Simulation summary

CuAl2O4 (copper aluminate) (I-42d, No. 122) was studied in r2SCAN+U, where its volume per atom equals 10.6 Å³/atom. When CuAl2O4 (Fd-3m) is measured, the volume is 9.40 Å³/atom (diffraction).
Zn2S3 (P21, No. 4) was studied in r2SCAN+rVV10, where its volume per atom equals 20.9 Å³/atom.
SrO2 (strontium peroxide) (P1, No. 1) was studied in r2SCANh, where its computed Eg equals 4.64 eV.
Within GLLB-SC, trirutile-type magnesium bismuthate is found to have a band gap calculated with the GLLB-SC functional of 1.00 eV. When Bi2MgO6 (P42/mnm) is measured, the band gap is 1.61 eV (trirutile).
Bi2CoTe5 (P1, No. 1) was studied in r2SCAN+rVV10, where its formation energy per atom equals -0.20 eV atom⁻¹.
SrCu3O4 (P4/mmm, No. 123) was studied in r2SCAN+U, where its maximum on-site magnetic moment equals 0.68 Bohr magnetons, its magnetization equals 0.00 T and its ferromagnetic stabilization energy relative to the lowest competing magnetic order equals -115 meV per magnetic atom.
Within PBEsol, the (102) surface of LaTiN2 (P4/nmm, No. 129) is found to have a surface energy per unit area of 1.33 J m-2.
Li4NbO5 (P-1, No. 2) was studied in HSE06, where its computed smallest valence-to-conduction band separation at the same k-point equals 2.29 eV and its signed distance to the hull of all other phases (positive above) equals 122 meV atom⁻¹.
The (210) surface of NbV5Hg2 (P-4m2, No. 115) was studied in r²SCAN, where its surface energy per unit area equals 2.04 J m-2.
Within r²SCAN, LaAu (Pnma, No. 62) (spin-unpolarized) is found to have a volume per atom of 27.6 Å³/atom.
Within r²SCAN, SrZnS2 (Pnma, No. 62) is found to have a rigidity modulus of 32 GPa and a tensile modulus of 81 GPa.
Within r2SCAN+U, Ni2MoO6 (P-31m) is found to have a total magnetic moment per atom of 0.22 Bohr magnetons per atom.
NiVTeS3 (P3m1, No. 156) was studied in r2SCAN+rVV10 (remark: the magnetic order is undecided), where its maximum on-site magnetic moment equals 1.25 Bohr magnetons, its magnetization equals 0.00 T, its unsigned degree of spin polarisation at EF equals 0.00 % and its ferromagnetic stabilization energy relative to the lowest competing magnetic order equals -1 meV per magnetic atom.
The (100) surface of pseudobrookite ferric titanate was studied in r²SCAN, where its surface energy per unit area equals 1.02 J m-2.
Sr3Nb2CS4 (P2/m, No. 10) was studied in r²SCAN, where its formation energy per atom equals -1.77 eV atom⁻¹.
Within r2SCAN+rVV10, AgSbTeSe (P3m1, No. 156) is found to have a volume per atom of 28.6 Å³/atom.
ScSb3S6 (C2/m, No. 12) was studied in r2SCAN+rVV10, where its total magnetic moment per atom equals 0.00 Bohr magnetons per atom.
OsNbO4 (P-421m) was studied in r²SCAN, where its volume per atom equals 11.2 Å³/atom.
MnFeN (P31m) was studied in LDA, where its formation energy per atom equals -0.38 eV atom⁻¹.
In2SiO3 (I-42m, No. 121) was studied in r²SCAN, where its ρ_calc equals 5.13 g/cm^3, its signed distance to the hull of all other phases (positive above) equals 130 meV atom⁻¹, its cohesive energy Ec equals 4.91 eV atom⁻¹ and its DOS at the Fermi level equals 0.22 per eV per atom.
W2Fe6C (Pmmm, No. 47) was studied in r2SCAN with spin-orbit coupling in second variation, where its r2SCAN m_orb at the site with the largest local moment equals 0.055 Bohr magnetons.
Within r²SCAN, Co2Pd2GaAs (Amm2) is found to have a formation energy per atom of -0.21 eV atom⁻¹.
Within a study of an altermagnet's splitting in HSE06 (with r2SCAN+U's k-mesh correction), Li2Fe3O5 (Pnna, No. 52) (remark: from a coarse k-mesh) is found to have a mean altermagnetic spin-splitting energy calculated with the HSE06 hybrid functional of 0.498 eV.
Rb3S2F (P4/mmm, No. 123) was studied in r2SCAN+rVV10, where its volume per atom equals 29.0 Å³/atom.
Within r2SCAN+rVV10, AgMoPO4F2 (P-1) is found to have a ρ_calc of 4.24 g/cm^3, a signed distance to the hull of all other phases (positive above) of 187 meV atom⁻¹ and a cohesive energy Ec of 4.85 eV atom⁻¹.
CrNbN (P4/nmm, No. 129) was studied in PBEsol, where its K0 equals 307 GPa.
V7CrGa4N4 (P-3m1) was studied in r²SCAN, where its formation energy per atom equals -0.81 eV atom⁻¹.
TiWS4 (P312) was studied in r2SCAN+rVV10, where its total magnetic moment per atom equals 0.00 Bohr magnetons per atom.
The (0001) surface of TlAg2IO6 (R-3, No. 148) was studied in r2SCAN+rVV10, where its electron work function equals 5.64 eV.
Within r²SCAN, W3C2 (Amm2, No. 38) is found to have a ρ_calc of 16.49 g/cm^3, a cohesive energy Ec of 7.89 eV atom⁻¹ and a DOS at the Fermi level of 0.20 per eV per atom.
Within r²SCAN, HfMnNiZn2Ge4 (P-4m2, No. 115) is found to have a formation energy per atom of -0.20 eV atom⁻¹.
Within r²SCAN, Ta7C (C2/m, No. 12) is found to have a ρ_calc of 15.98 g/cm^3, a signed distance to the hull of all other phases (positive above) of 74 meV atom⁻¹, a cohesive energy Ec of 8.11 eV atom⁻¹ and a DOS at the Fermi level of 0.85 per eV per atom.